Computed values

## rutile SnO2, -2% biaxial strain in the (110) plane
DFT (r2SCAN) results
lattice constant a: 4.732 Å
lattice constant c: 3.137 Å
density: 7.130 g/cm³
mean distance to the nearest neighbour: 2.030 Å
shortest distance from Sn to its first shell of neighbours: 2.014 Å
longest distance from Sn to its first shell of neighbours: 2.066 Å
expt.: unstrained SnO2 (rutile, P42/mnm): a = 4.738, c = 3.188 Å (299 K, X-ray diffraction); unstrained SnO2 (tetragonal, P42/mnm): density 7 g/cm³

## Mo2W (Fmmm), -1.5% biaxial strain in the (001) plane
DFT-PBE results
lattice constant a: 3.122 Å
lattice constant b: 4.415 Å
lattice constant c: 13.64 Å
density: 13.28 g/cm³
mean distance to the nearest neighbour: 2.704 Å
shortest distance from W to its first shell of neighbours: 2.704 Å

## FeCd2ClBr5 (P3m1), -1.5% biaxial strain in the (0001) plane
rVV10 results
lattice constant a: 3.864 Å
lattice constant c: 18.63 Å
density: 4.933 g/cm³
mean distance to the nearest neighbour: 2.726 Å
shortest distance from Cl to its first shell of neighbours: 2.678 Å
longest distance from Cl to its first shell of neighbours: 2.678 Å

## AgCuAl2 (R3m)
DFT-PBE results
lattice constant a: 2.886 Å
lattice constant c: 25.94 Å
density: 6.001 g/cm³
mean distance to the nearest neighbour: 2.661 Å

## PbSrTi2O6 (Fm-3m)
DFT (LDA) results
lattice constant a: 7.752 Å
density: 6.937 g/cm³
mean distance to the nearest neighbour: 2.099 Å

## NbInP2I2 (P2/m), at 1.5 GPa
PBE+D3(BJ) results
lattice constant a: 5.973 Å
lattice constant b: 3.713 Å
lattice constant c: 6.879 Å
density: 5.829 g/cm³
mean distance to the nearest neighbour: 2.600 Å
shortest distance from Nb to its first shell of neighbours: 2.439 Å

## Ru3LaSi2 (P6/mmm), -1.6% biaxial strain in the (0001) plane
DFT-PBEsol results
lattice constant a: 5.535 Å
lattice constant c: 3.636 Å
density: 8.576 g/cm³
mean distance to the nearest neighbour: 2.550 Å
shortest distance from Ru to its first shell of neighbours: 2.420 Å
longest distance from Ru to its first shell of neighbours: 2.420 Å
expt.: unstrained Ru3LaSi2 (P6/mmm): a = 5.676, c = 3.558 Å (powder XRD at room temperature)

## Al4GaAs5 (R3m), -0.5% biaxial strain in the (11-20) plane
DFT-PBEsol results
lattice constant a: 4.003 Å
lattice constant c: 48.91 Å
density: 4.036 g/cm³
mean distance to the nearest neighbour: 2.449 Å
shortest distance from As to its first shell of neighbours: 2.446 Å
longest distance from As to its first shell of neighbours: 2.456 Å